cubic Ir2CuPt (#225)
functional: DFT-PBEsol
remark: doubtful: the cell is unstable against strain in DFT
elastic stiffness constant C11: 143.5 GPa
elastic stiffness constant C12: 368.0 GPa
elastic stiffness constant C44: 80.25 GPa

monoclinic Al5NAs3Sb (#8)
functional: DFT-HSE06
mean atomic volume: 21 Å³ per atom

Al3PSb2 (I-4m2), +0.5% biaxial strain in the (110) plane
functional: DFT-PBEsol
mean atomic volume: 26 Å³ per atom

PNO (P32)
functional: DFT-PBEsol
lowest ω_opt(Γ) (< 0 if imaginary): 155.3 cm⁻¹
average lattice thermal conductivity at 300 K: 13.00 W/(m·K)
lattice thermal conductivity κ_⊥ (normal to c) at 300 K: 9.621 W/(m·K)
lattice contribution to the c-axis thermal conductivity at 300 K: 19.77 W/(m·K)
average lattice thermal conductivity of the isotopically pure crystal at 300 K: 13.01 W/(m·K)

tetragonal Y4Ti4Sn3Ge (#107)
functional: DFT-PBEsol
formation enthalpy: -0.6 eV per atom

cuprostibite (Cu2Sb)
functional: optB88-vdW
formation enthalpy: 0.0 eV per atom
experimental value: formation enthalpy = -0.0396 eV/atom (298 K)

orthorhombic SnTe (#63)
functional: HSE06+D3(BJ)
mean atomic volume: 35 Å³ per atom
experimental value: SnTe (Fm-3m): volume = 31.55 Å³/atom (diffraction)

orthorhombic B3N2P (#44), -0.5% (100) biaxial strain
functional: DFT-PBEsol
ΔE vs. the undeformed cell: 0.931 meV/atom
avg. in-plane stress (+ = tension): -3.784 GPa

Hg3NBr3 (Pm)
functional: DFT-HSE06
computed smallest direct gap: 1.262 eV

monoclinic Ge2STe (#8), -1% (001) biaxial strain
functional: DFT-PBEsol
ΔE vs. the undeformed cell: 1.131 meV/atom
avg. in-plane stress (+ = tension): -0.814 GPa

tetragonal NbRhIr2 (#123)
functional: SG4
mean atomic volume: 14 Å³ per atom

LiMgIrSn (F-43m)
functional: DFT (LDA)
electronic DOS in a window of about ±0.2 eV centered on the Fermi energy: 0.400 states/eV per atom
average band velocity magnitude at E_F: 7.829 10⁵ m/s
shear modulus (VRH average): 51.94 GPa
Hill-averaged Young's modulus: 136.1 GPa
elastic stiffness constant C11: 152.4 GPa
elastic stiffness constant C12: 103.0 GPa

cubic TiPtSi (#216)
functional: WC
computed VBM–CBM gap: 0.9 eV

tetragonal In2NAs (#115), -2.4% (001) biaxial strain
functional: v2-sregTM
electronic DOS in a window of about ±0.2 eV centered on the Fermi energy: 0.223 states/eV per atom
average band velocity magnitude at E_F: 3.166 10⁵ m/s

HfTi2Os3Al6 (Imm2)
functional: vdW-DF-cx
remark: doubtful: it includes the strain energy of another functional's geometry
formation enthalpy: -0.5 eV per atom

BaZnO2 (P3121), -3% uniaxial strain along [1-100], other dimensions held
functional: Hartree-Fock
ΔE vs. the undeformed cell: 7.754 meV/atom
uniaxial normal stress (compression negative): -4.743 GPa

orthorhombic HfCoZnIn (#44)
functional: PBEsol+DMFT
maximum dynamically screened moment of a d shell in the paramagnetic state: 0.286 μ_B
maximum equal-time d-shell moment: 1.440 μ_B
quasiparticle mass enhancement: 1.556

rhombohedral Zr3N2 (#166), P = 3 GPa
functional: AM05
mean atomic volume: 14 Å³ per atom

cubic Sc6Al2NO (#225)
functional: SCAN
electronic DOS in a window of about ±0.2 eV centered on the Fermi energy: 0.539 states/eV per atom

MgCd2BiClI2 (Pm)
functional: DFT-r2SCAN
average distance from the Bi site to its 4 nearest neighbors: 2.787 Å

orthorhombic NbRuIrCo (#47), P = 1.5 GPa
functional: DFT-HSE06
lowest ω_opt(Γ) (< 0 if imaginary): 154.2 cm⁻¹

rhombohedral SnGe5Si2 (#160)
functional: DFT-r2SCAN
lowest ω_opt(Γ) (< 0 if imaginary): 51.76 cm⁻¹

monoclinic Rb2TiCl2I4 (#12)
functional: DFT-r2SCAN
remark: doubtful
effective mass of electrons: 2.01 m₀

monoclinic Cu4SnGeS6 (#8), +1% (100) biaxial strain
functional: DFT-PBEsol
remark: without LO-TO splitting
maximum zone-center phonon frequency (no LO-TO splitting): 359 cm⁻¹